Simulation summary

Formula; Space group; Theory; Mean atomic volume [A^3/atom]; measured
cubic RbSnBr3; -; r2SCAN+rVV10; 38; -
Li3Tl2F7; R3m, #160; DFT-r2SCAN; 14; -
Cu2Sb-type MnAlGe; P4/nmm, #129; DFT-r2SCAN; 15; volume 15.15 Å³/atom (diffraction)
La2Fe2Cl; P63/mmc; DFT-r2SCAN; 24; -
Yb3Pt4; R-3, #148; DFT-r2SCAN; 20; volume 19.28 Å³/atom (diffraction)
ilmenite-type NaMnCl3; -; DFT-PBE; 24; volume 23.36 Å³/atom (diffraction)
brucite Mg(OH)2; -; vdW-DF3-opt2; 8; volume 8.20 Å³/atom (diffraction)
Mn3Pt; P-4m2; DFT-r2SCAN; 15; Mn3Pt (Pm-3m): volume 14.08 Å³/atom (diffraction)